DFT results

[GGA-PBE] Ta₂TiVC₄ (Pmmm, no. 47), under biaxial strain of +1.6% in the (010) plane: density of states within about 0.2 eV of the Fermi level = 0.386 states/eV per atom
[PBE+D3] CuO (copper(II) oxide) (P4₂/mmc, no. 131), +2.4% uniaxial deformation along [001], cell otherwise fixed: density of states within about 0.2 eV of the Fermi level = 0.569 states/eV per atom, mean Fermi velocity = 2.910 10⁵ m/s
[r²SCAN] LaNi₂Si₂ (I4/mmm, no. 139): density of states within about 0.2 eV of the Fermi level = 0.703 states/eV per atom
[revTPSS] TiW₂NbSi₄ (Pmm2, no. 25): density of states within about 0.2 eV of the Fermi level = 0.458 states/eV per atom
[GGA-PBE] PbSiGe₂ (P4̄m2, no. 115) (remark: doubtful): density of states within about 0.2 eV of the Fermi level = 0.094 states/eV per atom
[RPBE] HfTaNb₂N₄ (P2/m, no. 10): density of states within about 0.2 eV of the Fermi level = 0.397 states/eV per atom
[r²SCAN] Si₂CGe (P3m1, no. 156): density of states within about 0.2 eV of the Fermi level = 0.184 states/eV per atom, mean Fermi velocity = 4.720 10⁵ m/s
[optB86b-vdW] VNbS₄, isolated sheet, strained +2% along both in-plane axes: density of states within about 0.2 eV of the Fermi level = 0.661 states/eV per atom, spin polarisation near the Fermi level = -30.99 %, largest spin moment on one atom = 0.773 μB
[GGA-PBE] HfCo2PdSi4 (Pm), -1.5% biaxial strain in the (010) plane: density of states within about 0.2 eV of the Fermi level = 0.476 states/eV per atom, energy relative to the unstrained cell = 4.562 meV/atom, mean in-plane stress, positive in tension = -3.175 GPa
[GGA-PBEsol] Re₆PbGeC₂ (P4/mmm, no. 123): density of states within about 0.2 eV of the Fermi level = 0.988 states/eV per atom
[revPBE] MoN (molybdenum mononitride) (P6₃mc, no. 186): density of states within about 0.2 eV of the Fermi level = 0.720 states/eV per atom, mean Fermi velocity = 3.699 10⁵ m/s
[LDA+SOC] TaSiGe₂ (R3m, no. 160): density of states within about 0.2 eV of the Fermi level = 0.672 states/eV per atom, mean Fermi velocity = 2.713 10⁵ m/s
[revPBE] Co2NiMn (I4/mmm), on the lattice of Co2NiAl: density of states within about 0.2 eV of the Fermi level = 1.420 states/eV per atom, mean Fermi velocity = 2.044 10⁵ m/s, spin polarisation near the Fermi level = -35.99 %, largest spin moment on one atom = 2.959 μB
[GGA-PBE] BaLaFe₂O₆ (Fm3̄m, no. 225): density of states within about 0.2 eV of the Fermi level = 0.326 states/eV per atom, spin polarisation near the Fermi level = -43.36 %, largest spin moment on one atom = 2.674 μB
[GGA-PBE] RhCu₂Al₆ (C2/m, no. 12), under an applied pressure of 10 GPa (remark: doubtful): density of states within about 0.2 eV of the Fermi level = 0.269 states/eV per atom
[MS2] PtMoSe4, sheet: density of states within about 0.2 eV of the Fermi level = 0.799 states/eV per atom
[GGA-PBEsol] Zr₄InAlN₂ (P6̄m2, no. 187), under biaxial strain of -1% in the (0001) plane: density of states within about 0.2 eV of the Fermi level = 0.382 states/eV per atom, energy relative to the unstrained cell = 2.770 meV/atom, mean in-plane stress, positive in tension = -2.701 GPa
[GGA-PBEsol] rock-salt scandium monosulfide (Fm3̄m, no. 225), under biaxial strain of +1.5% in the (110) plane: density of states within about 0.2 eV of the Fermi level = 0.516 states/eV per atom, mean Fermi velocity = 7.299 10⁵ m/s, energy relative to the unstrained cell = 4.214 meV/atom, mean in-plane stress, positive in tension = 2.773 GPa
[r²SCAN] L12 NbRu₃: density of states within about 0.2 eV of the Fermi level = 1.059 states/eV per atom, mean Fermi velocity = 5.127 10⁵ m/s, shear modulus (Hill average) = 134.3 GPa, Young's modulus (Hill average) = 348.2 GPa, elastic constant C11 = 402.1 GPa, elastic constant C12 = 226.7 GPa
[r²SCAN] Zn₃SSeTe (P3m1, no. 156): density of states within about 0.2 eV of the Fermi level = 0.187 states/eV per atom
[DFT-LDA] Co₃PdTe₄ (P2/m, no. 10), under biaxial strain of -2.4% in the (100) plane (remark: doubtful): density of states within about 0.2 eV of the Fermi level = 0.964 states/eV per atom
[GGA-PBEsol] L10 NiFe (P4/mmm, no. 123), +1.8% shear, axes [110] and [001]: density of states within about 0.2 eV of the Fermi level = 0.638 states/eV per atom, mean Fermi velocity = 4.547 10⁵ m/s, spin polarisation near the Fermi level = -31.64 %, largest spin moment on one atom = 2.532 μB, energy relative to the unstrained cell = 1.608 meV/atom, shear stress = 2.641 GPa [expt.: unstrained NiFe (alloy, Fm-3m): ordered moment 2.6 μB (for Fe, neutron diffuse scattering)]
[GGA-PBE] CrVO₄ (chromium orthovanadate) (Cmmm, no. 65), uniaxial strain ε = -1% along [001]: density of states within about 0.2 eV of the Fermi level = 0.355 states/eV per atom, spin polarisation near the Fermi level = 96.34 %, largest spin moment on one atom = 2.302 μB, energy relative to the unstrained cell = 1.176 meV/atom, uniaxial stress, positive in tension = -3.615 GPa [expt.: unstrained CrVO4 (Cmcm): ordered moment 2.1 μB (powder, for Cr, 4.2 K, low-resolution neutron diffraction)]
[GGA-PBE] Ti₃Pt (Pm3̄n, no. 223): density of states within about 0.2 eV of the Fermi level = 1.248 states/eV per atom